First-principles data

Compound, Space group, Case, Method, Remark, Result, observed
Pd₂Ta, Immm, "+3.6% biaxial strain in the (001) plane, other dimensions held", optPBE-vdW, -, average v_F 4.645 10⁵ m/s; E(ε) − E(0) 53.95 meV atom⁻¹; mean biaxial stress (tension positive) 13.72 GPa, -
ordered Mg₀.₅Zn₀.₅S₀.₂₅Se₀.₇₅, P3m1, -1% uniaxial strain along [11-20], PBEsol, -, minimum optical phonon frequency ω_min at the Γ point (imaginary modes negative) 35.82 cm⁻¹; average high-frequency dielectric constant 5.770; long-wavelength index of refraction (isotropic average) 2.402, -
Al₄NAsSb₂, R3m, -, HSE06, -, E_f -0.18 eV per atom, -
GaNaS₂, P3̄m1, -, r2SCAN, -, computed E_gap 2.00 eV, -
KCd2InSe4, I-42m, -, HSE06, doubtful: it relaxed to a cell whose proportions differ from the given one's by over 8%, V/N 31.7 Å^3/atom, -
TlCdSbCl6, P312, -, r2SCAN, without LO-TO splitting, maximum zone-center phonon frequency (no LO-TO splitting) 248 cm⁻¹, -
YLaCN₂O₂, P3m1, at 15 GPa, SevenNet-l3i5 (machine-learned potential), without LO-TO splitting, maximum zone-center phonon frequency (no LO-TO splitting) 2287 cm⁻¹, -
L12 Co₃Ti, Pm3̄m, -, MACE-MPA-0 (machine-learned potential), -, V/N 11.7 Å^3/atom, volume = 11.80 Å³/atom (diffraction)
ordered CdS₀.₅Te₀.₅, Pmn2₁, at 0.5 GPa, HSE06, -, computed smallest direct gap 1.245 eV, -
Zn₆GeO₈, Fm3̄m, -, rigid-ion Morse (force field), -, modulus of rigidity (Hill average) 94.57 GPa; VRH-averaged elastic modulus E 237.7 GPa; C11 261.7 GPa; C12 113.6 GPa; C44 111.4 GPa; maximum zone-centre phonon frequency ω_max of the modelled cell 829.2 cm⁻¹, -
Cs2MnCl4Br2, I4/mmm, -, PBEsol+U, -, maximum local spin moment 3.518 μB, -
ordered Cd₀.₆Hg₀.₄S, R3m, -, PET-OMAD-S+D3(BJ) (machine-learned potential), -, minimum optical phonon frequency ω_min at the Γ point (imaginary modes negative) 17.49 cm⁻¹, -
PtCoSi, F-43m, on the lattice of PtPdSi, PBEsol+SOC, -, magnetic moment per atom 0.00 Bohr magnetons per atom, -
AsP₅, Cm, -, MACE-MPA-0+D3(BJ) (machine-learned potential), -, E_f 0.03 eV per atom, -
CsK2InCl6, R3, "+2% biaxial strain in the (0001) plane, other dimensions held", HSE06, -, computed E_gap 5.15 eV, -
PtHfBa₂O₆, Fm3̄m, -, HSE06, -, computed E_gap 3.30 eV, -
ZrSrTeO₆, P312, -, OFR2, -, V/N 14.8 Å^3/atom, -
rutile-type ZrO₂, -, +3% biaxial strain in the (001) plane, PBEsol, without LO-TO splitting, maximum zone-center phonon frequency (no LO-TO splitting) 718 cm⁻¹, "unstrained ZrO2 (monoclinic, P21/c): highest zone-centre phonon = 757 cm⁻¹ (highest Raman-active mode, Raman spectroscopy)"
CuAg₂AsTe₄, I4̄, +2% biaxial strain in the (110) plane, PBEsol, without LO-TO splitting, maximum zone-center phonon frequency (no LO-TO splitting) 184 cm⁻¹, -
W₂BiAuO₈, I4̄, -, WC, -, V/N 13.5 Å^3/atom, -
Pt₂VS₆, C2/m, -, LDA, -, DOS within ~0.2 eV of E_F 0.452 states/eV per atom; spin polarization P close to the Fermi level 94.62 %; maximum local spin moment 1.018 μB, -
TaZr3Ti2N6, P-3m1, -, HSE12, -, computed E_gap 0.00 eV, -
TlCaSbBr₆, P312, -, MVS, -, direction-averaged hole mass m_h (harmonic mean) 1.123 m₀, -
Al₄GaP₂N₃, C2, -, PBEsol, -, V/N 13.8 Å^3/atom, -